DFT results

According to WC, CsRbSn2Br6 in R32 has an electron band mass of 0.19 m0.
At the PET-OMAD-S (machine-learned potential) level, the copper silicide Cu7Si in Fm-3m (uniaxial strain ε = +0.5% along [110]) shows an E(ε) − E(0) of 0.109 meV per atom and a σ (uniaxial, tension positive) of 0.614 GPa.
According to r²SCAN+SOC, the Ir-Cu-Al compound IrCu2Al in P2/m has a calculated band gap of 0.0 eV.
According to DFT (PBEsol), the tungsten vanadium carbide WVC2 in R-3m (at the lattice parameters of WTiC2) has a calculated band gap of 0.0 eV.
At the PBEsol+D3(BJ) level, the cesium rubidium bismuth fluoride CsRb2BiF6 in R3 shows a formation energy per atom of -2.7 eV atom⁻¹.
At the DFT (LDA) level, the hafnium aluminum boride Hf2AlB6 in P6/mmm shows a DOS near E_F (about ±0.2 eV) of 0.145 states/eV per atom.
At the HSE06+BSE level, Ag1 N1 O3 in R-3c (shear strain of +4.5% between the [0001] and [11-20] directions) shows a ground-state direct-exciton binding energy of 1.436 eV and an energy of the first bright exciton of 2.795 eV.
According to hybrid DFT (HSE06), O3 Si1 Zn1 in R3c has a calculated min. direct gap of 5.824 eV.
According to HSE06+BSE, rutile MgF2 in P42/mnm has a ground-state direct-exciton binding energy of 1.755 eV, an energy of the first bright exciton of 8.026 eV and a real part of the complex refractive index at 589 nm with excitonic effects of 1.439. When it is measured, the refractive index is 1.38 (at 500 nm).
At the SCAN+rVV10 level, the zirconium titanium platinum silicide ZrTi2Pt3Si3 in P3m1 (ε_biax = +2% in the (0001) plane) shows a volume of 18 Å3/atom.
According to HLE16, As1 Ga1 S1 Si1 in P3m1 has a hole effective mass (harmonic mean over directions) of 0.617 m0.
At the hybrid DFT (HSE06) level, Ti4N2PSe in P-6m2 shows a calculated band gap of 0.0 eV.
According to GW (G₀W₀@r²SCAN), As1 P1 Sr3 in Pmmn has a calculated band gap of 1.7 eV.
According to revTPSS, the Ca-Mg compound CaMg3 in P63/mmc has a volume of 27 Å3/atom.
According to hybrid DFT (HSE06), the zinc molybdenum nitride ZnMoN2 in P63/mmc (ε_biax = -1.5% in the (10-10) plane) has a calculated min. direct gap of 2.455 eV, an E(ε) − E(0) of 8.101 meV per atom and a ⟨σ_∥⟩ (tension positive) of -9.139 GPa.
According to HSE12s, the Zr-Ta-Ga compound ZrTaGa in P4/nmm has a calculated band gap of 0.0 eV.
According to hybrid DFT (HSE06), the beryllium zinc selenide BeZn3Se4 in I-42m has a volume of 21 Å3/atom.
At the rVV10 level, Pt4 S2 Se5 Te1 in P3m1 (ε_biax = +1.5% in the (0001) plane) (remark: without LO-TO splitting) shows a highest optical phonon frequency at Γ of 275 cm⁻¹.
According to LAK, the indium titanium aluminum antimonide InTiAl2Sb4 in I-4 has a net magnetic moment μ of 0.1 Bohr magnetons per atom.
At the r²SCAN+D3(BJ) level, O16 Se3 Te5 in Pm shows a mean Te–neighbor distance (3 nearest neighbors) of 1.916 Å.
At the DFT (LDA) level, the zinc titanium nitride ZnTiN2 in P3m1 shows a hole effective mass (harmonic mean over directions) of 0.407 m0.
According to HISS, the Ta-Pd compound TaPd in P4/nmm (ε_biax = -3% in the (001) plane) has a calculated band gap of 0.0 eV.
According to hybrid DFT (HSE06), r-BN in R3m (-1.5% uniaxial strain along [11-20]) has a calculated band gap of 5.4 eV. Measurements on unstrained BN (3-layer polytype, R3m) find an optical gap of 5.95 eV (8 K, micro-photoluminescence).
According to PET-MAD-S 1.6 (machine-learned potential), C1 Ge7 in Amm2 (ε_biax = -0.8% in the (001) plane) (remark: without LO-TO splitting) has a highest optical phonon frequency at Γ of 549 cm⁻¹.